First-principles data

When SrLa<sub>2</sub>Pd<sub>9</sub> (#166) (pressurized to 8 GPa) is calculated with GGA-PBEsol, the density of states within about 0.4 eV of the Fermi energy is 0.562 states/eV per atom.
We ran r2SCAN meta-GGA on Cu7S5SeTe (R3m) (at 9 GPa) and found that its density of states within about 0.4 eV of the Fermi energy is 0.645 states/eV per atom.
When Pd<sub>2</sub>AgCu<sub>2</sub>In (#187) is calculated with SevenNet-l3i5 (machine-learned potential) (remark: without LO-TO splitting), the highest optical phonon frequency at Γ is 200 cm-1.
When NbCoNiAl (F-43m) (-1.5% biaxial strain in the (001) plane) is calculated with HSE06 hybrid DFT, the net spin moment is 0.47 μB/atom.
We ran GGA-PBEsol on Sc4PtNi2Ge (R-3m) and found that its enthalpy of formation is -0.77 eV per atom.
We ran HLE17 on Ga<sub>2</sub>STe<sub>2</sub> (#44) (+1.5% equibiaxial strain in (100), other strain components zero) and found that its direction-averaged hole mass m<sub>h</sub> (harmonic mean) is 0.663 m_e.
We ran r2SCAN meta-GGA on P2-type NaCoO<sub>2</sub> (under +1.5% shear between [1-100] and [0001]) (remark: doubtful: two programs disagree under PBEsol) and found that its calculated energy gap is 1.67 eV.
We ran GGA-PBEsol on In2Al4As5Bi (P3m1) and found that its lowest Γ-point phonon frequency excluding acoustic modes (imaginary reported as negative) is 27.28 cm-1.
When ZrO<sub>2</sub> (#12) is calculated with rigid-ion Morse (force field), the E − E(P3121) is -650.2 meV atom⁻¹.
When MnOs<sub>6</sub>Ga (#187) is calculated with DFT-LDA, the enthalpy of formation is 0.18 eV per atom.
When PbMn2Cl6 (P-31m) is calculated with TASK, the maximum local spin moment is 4.630 μ_B.
We ran r2SCAN+D3(BJ) on TaW<sub>3</sub>SSe<sub>7</sub> (#156) (uniaxially strained by -1.5% along [11-20], zero transverse strain) and found that its density of states within about 0.4 eV of the Fermi energy is 0.199 states/eV per atom, its strain energy E<sub>s</sub> is 3.022 meV atom⁻¹ and its uniaxial tensile stress (negative in compression) is -3.120 GPa.
We ran DFT-LDA on SiSe (Fm-3m) and found that its calculated energy gap is 0.00 eV.
When full-Heusler FeCo<sub>2</sub>Ga (biaxially strained by +1.6% in the (001) plane) is calculated with DFT-LDA, the net spin moment is 1.23 μB/atom. Experimentally, unstrained FeCo2Ga (Fm-3m) has a saturation moment per atom of 1.292 μB.
When SrNb2O6 (P-31m) (-0.8% biaxial strain in the (0001) plane) is calculated with SevenNet-0 (machine-learned potential), the strain energy E<sub>s</sub> is 1.309 meV atom⁻¹ and the avg. in-plane stress (+ = tension) is -1.743 GPa.
When Ti<sub>3</sub>Ni<sub>2</sub>Al (#123) is calculated with HSE06 hybrid DFT, the cell volume per atom is 14.3 Å³/atom.
We ran GGA-PBEsol on CdGd<sub>3</sub>O (#166) and found that its enthalpy of formation is -1.37 eV per atom.
We ran BEEF-vdW on Li<sub>6</sub>UO<sub>6</sub> (#166) (+3% strain applied along the [1-100] axis) and found that its calculated lowest direct bandgap is 2.020 eV.
We ran mBEEF on Cs2SnCl5Br (I4mm) and found that its enthalpy of formation is -1.73 eV per atom.
When Mo<sub>8</sub>Cr (#139) (biaxially strained by +1% in the (001) plane) is calculated with r2SCAN+rVV10, the cell volume per atom is 15.3 Å³/atom.
We ran HSE06 hybrid DFT on ordered AlP<sub>0.2</sub>Sb<sub>0.8</sub> (#160) (biaxially strained by +1% in the (0001) plane) and found that its lattice strain perpendicular to the (0001) planes is -0.508 %.
We ran HSE06+D3 on SiH<sub>2</sub>Br<sub>2</sub> (#15) (pressurized to 4 GPa) and found that its longest Br bond length in the first coordination shell is 2.211 Å and its volumetric strain is -29.32 %.
When FrCsMnF<sub>5</sub> (#47) is calculated with r2SCAN meta-GGA, the polycrystalline transverse sound velocity is 1.659 km s⁻¹ and the Debye temperature from elastic constants is 195.3 K.
We ran TPSS on Mg<sub>2</sub>ZrPbO<sub>6</sub> (#146) (remark: doubtful) and found that its direction-averaged hole mass m<sub>h</sub> (harmonic mean) is 2.134 m_e.
We ran rVV10 on CO<sub>14</sub> (#166) (remark: doubtful) and found that its direction-averaged hole mass m<sub>h</sub> (harmonic mean) is 7.984 m_e.
When YNiIn (#62) is calculated with PET-OMat-S (machine-learned potential), the K<sub>0</sub> is 85 GPa.
When Ti2SnMoS8 (Pmm2) is calculated with r2SCAN+rVV10 (remark: doubtful), the imaginary refractive index (589 nm) is 1.374.
When Sr2AlSbO6 (Fm-3m) is calculated with GGA-PBEsol, the static relative permittivity is 19.3.
When ordered ZnS<sub>0.5</sub>Se<sub>0.25</sub>Te<sub>0.25</sub> (#156) (+1% strain applied along the [0001] axis) is calculated with GLLB-SC, the direction-averaged hole mass m<sub>h</sub> (harmonic mean) is 0.312 m_e.
When BaSrP2O6 (Cm) is calculated with DFT-LDA, the calculated lowest direct bandgap is 0.849 eV.
When MnCo (Pnma) is calculated with optB88-vdW, the density of states within about 0.2 eV of the Fermi energy is 1.121 states/eV per atom.
When ordered Mg<sub>0.5</sub>Zn<sub>0.5</sub>MoO<sub>4</sub> (#3) (under +0.75% shear between [010] and [001]) is calculated with r2SCAN meta-GGA, the mean nearest-neighbour distance is 1.856 Å, the shortest Mo–neighbor distance in the first coordination shell is 1.776 Å and the longest Mo bond length in the first coordination shell is 1.893 Å.